First-principles data

With SevenNet-l3i5 (machine-learned potential), we obtain for CdZnS2 in P-4m2 (+0.5% biaxial strain in the (110) plane) a strain energy per atom of 0.209 meV/atom and a mean in-plane stress (negative in compression) of 0.289 GPa.
Calculations on HfSiO4 in F-43m with RPBE yield a conduction-band effective mass of 0.51 m_e.
Calculations on hexagonal PbGe (lead germanide) in P63mc, #186 (biaxial ε∥ = +1.5%, (11-20) plane) with LAK yield a DOS near EF (about ±0.2 eV) of 0.136 states/eV per atom, a strain energy per atom of 3.535 meV/atom and a mean in-plane stress (negative in compression) of 1.090 GPa.
Calculations on trigonal IrCu2 intermetallic in P-3m1, #164 with WC yield a calculated band gap of 0.0 eV.
With GGA-PBE, we obtain for rock-salt HgTe a DOS near EF (about ±0.2 eV) of 0.634 states/eV per atom and a Fermi-surface average of vF of 7.575 10⁵ m/s.
With GGA-PBE, we obtain for rhombohedral BaAl2SnO6 (barium aluminum tin oxide) in R32, #155 (at 4.5 GPa) a conduction-band effective mass of 0.19 m_e.
Calculations on an isolated sheet of HfSnS2Se2 (+1% uniaxial strain along the shortest lattice vector) with r2SCAN meta-GGA (remark: doubtful) yield an E_vac − E_VBM of 6.3 eV.
Calculations on HfW2Ge3Si3 in I4mm with r2SCAN meta-GGA yield a D_calc of 10.43 g/cc, a mean nearest-neighbour distance of 2.657 Å, a lattice constant a of 3.286 Å, a c lattice constant of 25.00 Å and an avg. NN distance at the Hf site (10 neighbors) of 2.833 Å.
With GGA-PBE, we obtain for CeOS in F-43m a lattice constant a of 6.110 Å, a D_calc of 5.479 g/cc and a mean nearest-neighbour distance of 2.646 Å.
Calculations on tetragonal TiCo2Ni intermetallic in P4/mmm, #123 (biaxial ε∥ = -1.6%, (100) plane) with MACE-MPA-0 (machine-learned potential) yield a V/N of 12 Å³ per atom.
Calculations on rhombohedral ordered AlTe0.5Se0.5 in R3m, #160 with rev-vdW-DF2 yield a B0 of 29 GPa.
With GGA-PBE, we obtain for RhTe2 in Pa-3 a V/N of 23 Å³ per atom. As measured, it has a volume of 22.27 Å³/atom (diffraction).
With optB86b-vdW, we obtain for triclinic SeS in P1, #1 (ordered, space group P1, 33% unlike pairs) (remark: doubtful: it includes the strain energy of another functional's geometry) a ΔEf of 0.0 eV/atom.
Calculations on rhombohedral Ga2O3 (gallium oxide) in R-3c, #167 (in the unit cell of Al2O3) with HSE06 hybrid DFT yield a calculated band gap of 5.8 eV. Measurements on unstrained Ga2O3 (α, corundum, R-3c) find a band gap of 5.1 eV.
With SevenNet-l3i5 (machine-learned potential), we obtain for MgHfInC in P-6m2 an elastic tensor component C44 of 16.77 GPa, a polycrystalline Poisson's ratio ν (Hill average) of 0.307, a polycrystalline longitudinal elastic wave velocity vl of 3.912 km s⁻¹, a transverse acoustic velocity vT in polycrystalline form of 2.064 km s⁻¹ and a Debye temperature ΘD from the average sound velocity of 261.1 K.
With GGA-PBE, we obtain for V3Mn3B in Fd-3m a lattice constant a of 10.93 Å.
Calculations on β-GaS in P63/mmc, #194 (biaxial ε∥ = +1.5%, (0001) plane) with PBE+D3 yield a min. optical phonon freq. at Γ (imag. as negative) of 22.56 cm^-1.
Calculations on rhombohedral Hf3Si3N8 in R3, #146 with BLYP yield a hole effective mass mh* harmonically averaged over directions of 1.537 m_e.
With r2SCAN meta-GGA, we obtain for cubic CuO2 (copper oxide) in Fd-3m, #227 a magnetic moment per atom of 0.3 Bohr magnetons per atom.
Calculations on Fe2PtNi5 in P4/mmm (+0.5% uniaxial strain along [001]) with GGA-PBE yield a magnetic moment per atom of 1.2 Bohr magnetons per atom.
Calculations on tetragonal ordered Zr1.5Ti1.5InC in P-4m2, #115 with SevenNet-l3i5 (machine-learned potential) yield a ΔEf of -0.6 eV/atom.
Calculations on tetragonal NaCuS (sodium copper sulfide) in P4/nmm, #129 (biaxial ε∥ = +2%, (001) plane) with DFT-LDA yield a calculated minimum vertical band gap of 0.404 eV.
With GGA-PBEsol, we obtain for orthorhombic GaAl2N3 (gallium aluminum nitride) in C222, #21 (at 7.5 GPa) a conduction-band effective mass of 0.37 m_e.
With RPBE, we obtain for ZnO in P42/mnm (+2% uniaxial strain along [001], other dimensions held) a calculated band gap of 1.1 eV. As measured, unstrained ZnO (P63mc) has a band gap of 3.37 eV (300 K).
With GGA-PBE, we obtain for monoclinic In2Ga2SiO8 in C2/m, #12 a hole effective mass mh* harmonically averaged over directions of 3.972 m_e.
With GGA-PBEsol, we obtain for cubic BiScO3 (bismuth scandium oxide) in Pm-3m, #221 (at 5 GPa) (remark: without LO-TO splitting) a highest optical phonon frequency at Γ of 703 cm^-1.
With PBE+D3(BJ), we obtain for hexagonal ordered W0.75Mo0.25S2 in P-6m2, #187 (-4.5% equibiaxial strain in (0001), other strain components zero) a static dielectric constant ε0 of 12.
Calculations on WSeTe in P-6m2 (-0.75% biaxial strain in the (0001) plane) with PBE+D3(BJ) (remark: without LO-TO splitting) yield a highest optical phonon frequency at Γ of 295 cm^-1.
With PBE+D3(BJ), we obtain for hexagonal BeGa intermetallic in P-6m2, #187 (at 8 GPa) a calculated band gap of 0.0 eV.
Calculations on rhombohedral BiSbSTe2 in R3m, #160 with DFT-LDA (remark: doubtful: the gap is so narrow that the bands may be inverted) yield a hole effective mass mh* harmonically averaged over directions of 0.357 m_e.
Calculations on cubic HfN (hafnium nitride) in F-43m, #216 with optB88-vdW yield a DOS near EF (about ±0.2 eV) of 0.323 states/eV per atom and a Fermi-surface average of vF of 7.362 10⁵ m/s.
Calculations on trigonal MnNbSb2 (manganese niobium antimonide) in P-3m1, #164 with PET-OMat-S (machine-learned potential) yield a min. optical phonon freq. at Γ (imag. as negative) of 137.8 cm^-1.